NiCuAl4 in P-3m1, (10-10) surface, 7.3 Å film
functional: GGA-PBEsol
surface energy: 1.23 J/m2

Y2PdCuAl4 in Amm2, (010) facet, 6.4 Å film
functional: GGA-PBEsol
density of states within about 0.2 eV of the Fermi level: 0.781 states/eV per atom

Pd3Cd in Pm-3m
functional: GGA-PBEsol
density of states within about 0.4 eV of the Fermi level: 0.873 states/eV per atom

MgScMoO4 in Imma
functional: GGA-PBEsol
energy of formation: -2.59 eV/atom

AgCu8 in R-3, (10-11) facet, 7.6 Å film
functional: HSE
density of states within about 0.2 eV of the Fermi level: 0.244 states/eV per atom

CsRbH2BrCl3 in C2
functional: rSCAN
remark: doubtful: it includes the strain energy of another functional's geometry
energy of formation: -1.40 eV/atom

Bi4YIn3O12 in P1
functional: r²SCAN
mean distance from Y to its 6 nearest neighbours: 2.265 Å

NbMoSe4 in C2/m, 2D form, 3 layers
functional: rVV10
work function: 5.64 eV

HfZr2Cu in P4/mmm, (110) surface, 11.1 Å film
functional: WC+SOC
computed band gap: 0.00 eV

Zr3NbN3 in Cmcm, (110) facet, 12.6 Å film
functional: BEEF-vdW
work function: 3.46 eV

MoIr6Rh in P-6m2, neutral point defect Rh_Ir (site 2 of 2), 24-atom cell
functional: GGA-PBEsol
density of states within about 0.4 eV of the Fermi level: 0.990 states/eV per atom

AgBiOSe in P4/nmm, (101) facet, 11.0 Å film
functional: r2SCAN+D3(BJ)-ATM
computed band gap: 0.54 eV
expt.: bulk AgBiOSe (P4/nmm): band gap = 0.96 eV (powder, optical characterization)

HgGeO3 in R-3c
functional: PBEsol+D3
energy of formation: -1.37 eV/atom

NiCu5Al6 in Cmmm
functional: GGA-PBEsol
lowest optical phonon at the zone centre (negative if imaginary): -38.37 cm⁻¹

Ti4NiGaN2 in P-6m2, point defect Cd_Ga, 1 in 4
functional: GGA-PBEsol
density of states within about 0.4 eV of the Fermi level: 0.662 states/eV per atom

ScRuNiSi2 in I-4m2, (100) surface, 9.6 Å film
functional: HSE
remark: doubtful: it includes the strain energy of another functional's geometry
surface energy: 2.27 J/m2

TbSeO3Cl in Pnma, (010) facet, 3.5 Å film
functional: HISS
electron affinity: 1.75 eV

Ta2W2S7Te in P3m1, Bi substituting for S (site 5 of 7), 1 in 21
functional: r2SCAN+D3(BJ)-ATM+SOC
density of states within about 0.4 eV of the Fermi level: 0.304 states/eV per atom

LaSeO3F in P-1
functional: r²SCAN
mean electron mass: 2.65 m_e

BaCaPt in P4/nmm, (100) facet, 9.4 Å film
functional: r2SCAN+rVV10
density of states within about 0.2 eV of the Fermi level: 0.482 states/eV per atom

LaInO3 in P63/mmc, Sr substituting for La, 1 in 6
functional: GGA-PBEsol
net spin moment of the cell: 0.992 μB
largest spin moment on one atom: 0.078 μB

Mg2GeO4 in Imma
functional: GGA-PBEsol
shear modulus (Hill average): 75.96 GPa
Young's modulus (Hill average): 195.7 GPa
Poisson's ratio (Hill average): 0.288
expt.: Mg2GeO4 (spinel, Fd-3m): shear modulus = 110 GPa (single crystal, 298 K)

Sn4Si3Ge in P3m1
functional: r²SCAN
volume: 27.5 Å³/atom

Ca4FeO5 in I4/m, (001) facet, 9.4 Å film
functional: TASK
net moment: 0.40 μB/atom

fergusonite LuNbO4 in C2/c, Sb substituting for Lu, 25% Sb
functional: HSE
lattice constant a: 6.962 Å
lattice constant b: 10.92 Å
lattice constant c: 5.016 Å
mean distance from the doped site to its 8 nearest neighbours: 2.419 Å
change in volume per atom: 1.687 %

LaPt4 in I4/mmm
functional: GGA-PBEsol
energy of formation: -0.47 eV/atom

cubic perovskite BaNbO3, point defect Y_Ba, 1 in 8
functional: optPBE-vdW
remark: doubtful
density of states within about 0.4 eV of the Fermi level: 0.309 states/eV per atom

Ta3Al2 in P4/mbm, (100) facet, 10.4 Å film
functional: r2SCAN+SOC
density of states within about 0.2 eV of the Fermi level: 0.648 states/eV per atom

BaScAuS3 in P21/m, (010) facet, 5.9 Å film
functional: HSE
surface energy: 0.61 J/m2

ordered Sr0.5Ca0.5Si2 in P-3m1, point defect Sc_Ca, 1 in 4
functional: HSE
density of states within about 0.4 eV of the Fermi level: 0.165 states/eV per atom

BaAuAl6 in P4/mmm, neutral point defect V_Al (5-fold site), 32-atom cell, from the pure elements
functional: HSE
remark: doubtful: it includes the strain energy of another functional's geometry
defect formation energy: 1.55 eV

Hf3SiC in Cmcm
functional: r²SCAN
volume: 16.4 Å³/atom